DFT results

DFT-PBE predicts that the Y-Co-Al compound Y$_{3}$Co$_{6}$Al$_{2}$ (space group Im$\bar{3}$m) has a maximum local spin moment of 0.880 μ_B.

PBE+U predicts that VSe2O6 (space group P21/c) has a maximum local spin moment of 1.020 μ_B.

DFT-PBE gives V3Fe3C (space group Fd-3m) a maximum local spin moment of 1.420 μ_B.

DFT-PBEsol gives MnRh$_{2}$O$_{4}$ (manganese rhodium oxide) (space group Fd$\bar{3}$m) a maximum local spin moment of 4.191 μ_B.

hybrid DFT (HSE06) predicts that Pr2O3 (space group P-3m1) (+1% uniaxial strain along [0001]) has a maximum local spin moment of 1.892 μ_B.

DFT (r2SCAN) gives MnAl2Te4 (space group Fmm2) a maximum local spin moment of 4.295 μ_B.

DFT (r2SCAN) gives CdNi$_{2}$O$_{4}$ (cadmium nickel oxide) (space group I4$_{1}$/amd) a maximum local spin moment of 0.930 μ_B.

PBE+U predicts that NaMgCrF6 (space group P321) has a maximum local spin moment of 2.920 μ_B.

DFT (r2SCAN) predicts that Na$_{3}$TlNi$_{4}$F$_{12}$ (sodium thallium nickel fluoride) (space group Amm2) has a maximum local spin moment of 1.740 μ_B.

DFT-PBEsol gives O3-type CrNaS$_{2}$ a maximum local spin moment of 2.889 μ_B. In experiments on it, the ordered moment is 2.48 μB (for Cr, powder neutron diffraction).

PBE+U gives MnCu$_{2}$Nb$_{2}$O$_{8}$ (manganese copper niobium oxide) (space group C2/c) a maximum local spin moment of 4.590 μ_B.

PBE+U predicts that K2Fe2Sn2O7 (space group P-1) has a maximum local spin moment of 4.180 μ_B.

vdW-DF-cx gives ZnFeSSe (space group Cm) (+2.4% biaxial strain in the (001) plane, other dimensions held) a maximum local spin moment of 3.275 μ_B.

DFT-PBE gives Mn2SSe (space group P21/m) a maximum local spin moment of 4.146 μ_B.

DFT-PBE gives Fe$_{2}$Co$_{4}$InSi (iron cobalt indium silicide) (space group R$\bar{3}$m) (+3% biaxial strain in the (0001) plane, other dimensions held) a maximum local spin moment of 2.907 μ_B, an E$_{strained}$ − E$_{unstrained}$ of 24.83 meV/atom and a half-trace of the in-plane stress tensor (compression negative) of 10.74 GPa.

DFT-PBEsol gives Sb$_{2}$AlFeO$_{6}$ (space group Pmm2) (remark: not the ground state) a maximum local spin moment of 3.866 μ_B.

DFT-PBE gives CoCrO$_{3}$ (cobalt chromium oxide) (space group R32) a maximum local spin moment of 2.543 μ_B.

mBJ predicts that sidorenkite (MnNa$_{3}$CPO$_{7}$) has a maximum local spin moment of 4.592 μ_B.

revTPSS gives CuCr$_{2}$O$_{4}$ (copper chromium oxide) (space group Fd$\bar{3}$m) a maximum local spin moment of 2.627 μ_B. In experiments on CuCr2O4 (Fddd), the ordered moment is 2.61 μB (for Cr, 2 K, neutron powder diffraction).

PBE+U predicts that KNaMn$_{2}$O$_{3}$ (potassium sodium manganese oxide) (space group P2$_{1}$2$_{1}$2$_{1}$) has a maximum local spin moment of 4.510 μ_B.

DFT-PBEsol predicts that Cs3CuF5 (space group P4/mbm) has a maximum local spin moment of 0.660 μ_B.

PBE+U predicts that KBa3V4O12 (space group Pmmm) has a maximum local spin moment of 1.240 μ_B.

DFT-PBEsol predicts that rhombohedral FeBiO$_{3}$ (space group R3c) (-3% uniaxial strain along [1-100], other dimensions held) has a maximum local spin moment of 3.558 μ_B and a σ (uniaxial, tension positive) of -7.253 GPa. As measured, unstrained FeBiO3 (R3c) has an ordered moment of 3.75 μB (for Fe).

DFT-PBE gives Rh$_{3}$Ni$_{2}$B$_{4}$ (rhodium nickel boride) (space group P6$_{3}$/mmc) a maximum local spin moment of 0.000 μ_B.

PBE+U predicts that EuAsP$_{9}$ (space group Cmc2$_{1}$) has a maximum local spin moment of 6.740 μ_B.

HSEsol gives Hf$_{2}$TiVN$_{4}$ (hafnium titanium vanadium nitride) (space group P2/m) (-2.4% biaxial strain in the (001) plane) a maximum local spin moment of 1.741 μ_B.

DFT-PBE gives the Mn-Co-Zn compound MnCoZn$_{12}$ (space group Cmmm) a maximum local spin moment of 2.960 μ_B.

DFT (LDA) gives MoReSe$_{4}$ (molybdenum rhenium selenide) (space group R3m) (remark: doubtful: the smearing may have much effect on the result) a maximum local spin moment of 0.000 μ_B.

PBE+U predicts that NaKNiF$_{4}$ (sodium potassium nickel fluoride) (space group I4mm) (+2.4% biaxial strain in the (001) plane, other dimensions held) has a maximum local spin moment of 1.851 μ_B.

DFT (r2SCAN) gives ordered MnSe$_{0.5}$Te$_{0.5}$ (space group P2/m) (-1.5% uniaxial strain along [001]) a maximum local spin moment of 4.368 μ_B, an E$_{strained}$ − E$_{unstrained}$ of 1.679 meV/atom and a σ (uniaxial, tension positive) of -1.672 GPa.

DFT-PBE predicts that Zn$_{7}$Co$_{9}$Sb$_{2}$As$_{6}$ (space group Fm$\bar{3}$m) has a maximum local spin moment of 1.750 μ_B.

LAK gives CaLu2CrO6 (space group R-3) a maximum local spin moment of 2.061 μ_B.